Simulation summary

WSeS (P-6m2), temperature: 300 by r2SCAN+rVV10 => r2SCAN BTE lattice thermal conductivity along c at 300 K 1.56 W m⁻¹ K⁻¹, Δκ_L/κ_L from natural to isotopically pure composition (r2SCAN+vdW, 300 K) 22.3 %
ordered Ta0.5Nb0.5C (R-3m) by r²SCAN => modulus of rigidity (G) 224 GPa, Young's modulus (Y) 547 GPa
Rb5O (P4/mbm) by r2SCAN+rVV10, harmonic => softest optical mode frequency at the Γ point (r2SCAN, negative for an unstable mode) 9 cm-1, highest optical phonon frequency at the Gamma point calculated with r2SCAN without LO/TO splitting 250 cm-1, lowest r2SCAN vibrational frequency among modes that double the unit cell (negative for an imaginary mode) 7 cm-1, phonon ω_min (r2SCAN, negative if imaginary, else 0) 0 cm-1, highest r2SCAN phonon frequency 250 cm-1, r²SCAN mean phonon frequency 77 cm-1
Ba3Y4O9 (R-3c), (10-14) surface plane by r²SCAN => ionization energy 4.15 eV
AlSnNbO6 (P42nm) by SCAN => net magnetic moment μ 0.00 μB/atom
Ag2PtO3 (Cm), temperature: 900, bands: hse06, carriers: electrons, doping: 19 by strained cells' levels (r2SCAN, without spin-orbit coupling) => electron deformation potential 4.3 eV
Pb2Sb2O7 (P3121) by r²SCAN => average volume per atom 14.0 A^3/atom; vs experimental value: Pb2Sb2O7 (Fd-3m): volume = 12.78 Å³/atom (diffraction)
PtAsSe (P213) by r2SCAN+rVV10 => modulus of rigidity (G) 47 GPa, Young's modulus (Y) 125 GPa
LuBO3 (Imma) by PBE0 => heat of formation -2.83 eV per atom
BiAlCl6 (R3) by r²SCAN => modulus of rigidity (G) 6 GPa, Young's modulus (Y) 14 GPa
Sb(BO3)(TeO3) (P3) by r2SCAN, static, by perturbation theory => static Kurtz–Perry effective NLO coefficient d_KP 7.43 pm/V, largest static nonlinear optical coefficient d for parallel polarisations 9.81 pm/V
ordered Sr0.5Ca0.5N2 (P4/mmm) by r²SCAN => heat of formation -0.62 eV per atom
Rb3Ag2GaSeS3 (P21/c) by r2SCAN+rVV10 => volumetric mass density 3.95 g/cm3, cohesive energy per atom 3.33 eV per atom
CsBaCdGaTe4 (C2/c) by HSE06 => calculated E_gap 1.69 eV
chalcopyrite BeGeN2 by HSE06 => calculated lowest direct bandgap 4.52 eV, calculated E_g (with SOC) 4.45 eV; vs experimental value: BeGeN2 (Pmc21): band gap = 4.9 eV (powder, diffuse reflectance)
ZnCoS2 (P-4m2) by Boltzmann equation in r2SCAN (remark: without scattering by spins) => anisotropy factor κ_lat(max)/κ_lat(min) at T = 300 K from the BTE with the r2SCAN meta-GGA 1.16, smallest eigenvalue of the κ_L tensor at 300 K (r2SCAN-BTE) 31.42 W m⁻¹ K⁻¹, isotropic average of the lattice thermal conductivity at 300 K at the r2SCAN level 34.8 W m⁻¹ K⁻¹
YBi2O3Cl3 (P4/nmm) by HSE06 => average volume per atom 19.4 A^3/atom
Sc4SbSeBr4 (P2/c) by r2SCAN, for the best-conducting or the mean polarisation (remark: above a zero of ε1 at 0.29 eV that is too damped to count) => lowest plasmon energy (best-conducting or mean polarization) 1.89 eV
Mn8FeGe7N16 (P-4) by r²SCAN => heat of formation -0.39 eV per atom
Ti2GaB2 (P-6m2) by r²SCAN => calculated E_gap 0.00 eV
Ba4La2Zn (I4/mmm) by r²SCAN => average volume per atom 48.9 A^3/atom
SrNi2As (R-3m), (0001) surface plane, spin polarization neglected by PBEsol => surface energy σ 1.01 J/m²
AgNbO3 (R3c) by LAK => net magnetic moment μ 0.00 μB/atom
BS (I4/m) by r²SCAN => net magnetic moment μ 0.00 μB/atom
Ag2Mg5Cd3I18 (P321) by r2SCAN+rVV10 => modulus of rigidity (G) 9 GPa, Young's modulus (Y) 23 GPa
LiSbO2 (P21/c) by r2SCAN+rVV10 => volumetric mass density 4.48 g/cm3, energy above the convex hull of competing phases 8 meV atom⁻¹, cohesive energy per atom 4.28 eV per atom
Rh2Zr2O7 (Fd-3m), (211) surface plane by r²SCAN => E_vac − E_F 4.98 eV
BaCa2Bi3 (P-62m) by linear response in r2SCAN => electron-phonon mass enhancement parameter λ at the r2SCAN level 0.23
Sr6PbFe4O10Br4Cl2 (Pmm2) by r2SCAN+U => compression modulus 45 GPa
SrB2O4 (Pbcn) by G0W0 with spin-orbit coupling => calculated E_gap 8.25 eV
ScTi2Ru3 (P4/mmm) by PBEsol => heat of formation -0.69 eV per atom
MnTi3Cl8 (P-3m1) by r2SCAN+U+rVV10 => net magnetic moment μ 0.17 μB/atom